DFT results

## Ni₇PdGe₄ [P3̄m1, trigonal]
r2SCAN meta-GGA results
mean atomic volume: 12.0 Å3/atom

## Cr₅Si [P3̄m1, trigonal]
r2SCAN meta-GGA results
mean atomic volume: 11.2 Å3/atom

## PbGeS₂O₈ [R3̄m, rhombohedral]
MACE-MPA-0 (machine-learned potential) results
mean atomic volume: 12.9 Å3/atom

## TiSTe [P3m1, trigonal]
rev-vdW-DF2 results
mean atomic volume: 23.3 Å3/atom

## FeScGe [I4/mmm, tetragonal], spins alternating (100) planes
SOGGA11 results
mean atomic volume: 17.1 Å3/atom

## chalcopyrite copper gallium ditelluride, -0.5% uniaxial strain along [110]
HSE06 hybrid DFT results
mean atomic volume: 27.6 Å3/atom

## CdZnHfSe4 [I-4]
DFT (PBEsol) results
mean atomic volume: 27.0 Å3/atom

## ZrBaN₂ [R3̄m, rhombohedral], -0.8% biaxial strain in the (10-10) plane
MACE-MPA-0 (machine-learned potential) results
mean atomic volume: 16.0 Å3/atom

## ZrAl₂BaO₆ [P4/mmm, tetragonal], at 20 GPa
rigid-ion Morse (force field) results
mean atomic volume: 9.7 Å3/atom

## HgNi₂AgSc₄ [R3̄m, rhombohedral]
PET-OMat-S (machine-learned potential) results
mean atomic volume: 18.5 Å3/atom

## CsHg4Bi3 [P4/mmm]
r2SCAN meta-GGA results
mean atomic volume: 33.8 Å3/atom

## Cu₆Ni₅Mn [Immm, orthorhombic], at 3 GPa
r2SCAN meta-GGA results
mean atomic volume: 11.0 Å3/atom

## Ni2SiO4 [Fd-3m], +3% biaxial strain in the (001) plane
MACE-MPA-0 (machine-learned potential) results
mean atomic volume: 10.0 Å3/atom
expt.: unstrained Ni2SiO4 (Fd-3m): volume = 9.30 Å³/atom (293 K, diffraction)

## MoSiGe [P3₂12, trigonal], -0.75% biaxial strain in the (11-20) plane
r2SCAN meta-GGA results
mean atomic volume: 14.0 Å3/atom

## AlInB₂N₄ [I4̄2m, tetragonal]
HSE06 hybrid DFT results
mean atomic volume: 8.9 Å3/atom

## S (elemental sulfur) [Cmcm, orthorhombic], at 4.5 GPa
PET-MAD-S 1.6+D3(BJ) (machine-learned potential) results
mean atomic volume: 20.2 Å3/atom
expt.: S (Fddd) at ambient pressure: volume = 25.76 Å³/atom (298 K, diffraction)

## Sn₂In₂AgLiSe₈ [Imm2, orthorhombic]
HSE06 hybrid DFT results
mean atomic volume: 25.7 Å3/atom

## Pb₆Sr₂RaAs₆ [P3̄1m, trigonal]
DFT (PBEsol) results
mean atomic volume: 30.7 Å3/atom

## CoIr₉Ru₂ [P4/mmm, tetragonal], at 3 GPa
DFT (PBEsol) results
mean atomic volume: 13.5 Å3/atom

## Ni₄Pt₄Fe₅ [I4/m, tetragonal], at 4 GPa
MACE-MPA-0 (machine-learned potential) results
mean atomic volume: 12.8 Å3/atom

## MoIn₂O₆ [I4̄2m, tetragonal]
MACE-MPA-0 (machine-learned potential) results
mean atomic volume: 13.6 Å3/atom

## Hg₃Ni₂Zr [P6/mmm, hexagonal]
DFT (PBEsol) results
mean atomic volume: 18.1 Å3/atom

## Al₅Cu₂NiRu₂ [Cm, monoclinic]
DFT (PBEsol) results
mean atomic volume: 14.0 Å3/atom

## Sn3Si3C4Ge2 [Cm]
r2SCAN meta-GGA results
mean atomic volume: 16.5 Å3/atom

## PdFe₂B₂ [P4/mbm, tetragonal]
SevenNet-0 (machine-learned potential) results
remark: doubtful: it relaxed to a cell whose proportions differ from the given one's by over 8%
mean atomic volume: 9.9 Å3/atom

## Bi₂InAu₂ [P6₃/mmc, hexagonal], at 6 GPa
PET-OMat-S (machine-learned potential) results
mean atomic volume: 25.0 Å3/atom

## Ta4Ir5P5 [I-4], at 6 GPa
HSE06 hybrid DFT results
mean atomic volume: 17.2 Å3/atom

## NbCr3C4 [Pm-3m]
SCAN+rVV10 results
remark: doubtful
mean atomic volume: 9.7 Å3/atom

## In₂Zn₅S₈ [I4̄m2, tetragonal], -1.6% uniaxial strain along [110]
HSE06 hybrid DFT results
mean atomic volume: 21.8 Å3/atom

## NiMn₂O₂F₅ [P1̄, triclinic]
PBE+U results
mean atomic volume: 13.1 Å3/atom

## PuRh3 [Pm-3m], +1% biaxial strain in the (110) plane
DFT (PBEsol) results
mean atomic volume: 15.4 Å3/atom
expt.: unstrained PuRh3 (Pm-3m): volume = 16.51 Å³/atom (diffraction)

## Nb2SiSTe [P3m1]
DFT-LDA results
mean atomic volume: 20.0 Å3/atom